DFT results

CaPtO3 (Cmcm) / r²SCAN+rVV10 / formation energy -1.85 eV per atom
barium zinc tungstate (Ba2ZnWO6) (P63mc) / r²SCAN / formation energy -2.67 eV per atom
CeIr2B2C (I4/mmm) / GGA-PBE / density 12.05 g/cm³ / energy above competing phases -13 meV/atom / cohesive energy 7.17 eV/atom / states at Fermi level 0.54 per eV per atom
AsOCl3 (Cmc21) / rev-vdW-DF2 / formation energy -0.72 eV per atom
La2Co2O3Se2 (I4/mmm), double counting: following, kelvin: 600 / PBEsol+DMFT at 600 K, paramagnetic / paramagnet's gap by DMFT 2.8 eV / paramagnet's largest lasting local moment along one axis by DMFT 2.8 μB / largest instantaneous local moment along one axis by DMFT 2.86 μB; vs experiment: La2Co2O3Se2 (I4/mmm): optical gap = 1.4 eV (powder, absorption onset)
YCl3 (P63/m) / r²SCAN / calculated least direct gap 4.45 eV
rocksalt niobium nitride / r²SCAN / density 8.27 g/cm³ / cohesive energy 6.72 eV/atom / states at Fermi level 0.43 per eV per atom; vs experiment: density = 8.47 g/cm³ (cubic, 298 K), cohesive energy = 7.49 eV per atom (NaCl type)
tellurium trioxide (TeO3) (Pnma) / r²SCAN / volume 11.8 Å³ per atom; vs experiment: TeO3 (R-3c): volume = 11.35 Å³/atom (diffraction)
magnesium hexafluorozirconate (MgZrF6) (P42/mcm) / r²SCAN / formation energy -3.94 eV per atom
Rb2NiPdF6 (I4/mmm), transition: Néel / r²SCAN+U fit to orders / Curie-Weiss temperature by the fit to orders -68 K / magnon bandwidth by the fit to orders 18 meV / magnon speed by the fit to orders 10.8 km/s
GdSbTe (P4/nmm) / r²SCAN+rVV10 / formation energy -1.31 eV per atom
barium hexafluorosilicate (BaSiF6) (R-3m) / DD-r²SCANH with spin-orbit coupling / calculated band gap 13.90 eV
LaIrSi (P213) / GGA-PBE / density 8.98 g/cm³ / energy above competing phases -40 meV/atom / cohesive energy 6.36 eV/atom / states at Fermi level 0.32 per eV per atom
Hg2MnI6 (P42/nmc) / r²SCAN+U+rVV10 / magnetic moment 0.00 μB per atom
CdSc2S4 (Fd-3m) / HSEsol / volume 21.7 Å³ per atom
ordered HfBr1.5Cl1.5 (Cm) / HSE / calculated least direct gap 1.41 eV
Ca4Bi2O (I4/mmm) / HSE / calculated least direct gap 1.76 eV
Zr3Be5Zn (Amm2) / r²SCAN / shear modulus 91.8 GPa / Young's modulus 220 GPa
Lu3Ni2TaO9 (P21/c) / r²SCAN+U / formation energy -3.05 eV per atom
layered lithium chromium oxide (R-3m), element: Li / r²SCAN+U / energy above rivals once emptied of Li 241 meV per atom
scheelite-type yttrium arsenate / HSE / calculated least direct gap 6.14 eV
Na2CoO3 (Cmcm) / r²SCAN / formation energy -1.40 eV per atom
KLiSi2O5 (P21) / r²SCAN / magnetic moment 0.00 μB per atom
MgMnSe2 (P2221) / HSE / calculated least direct gap 2.98 eV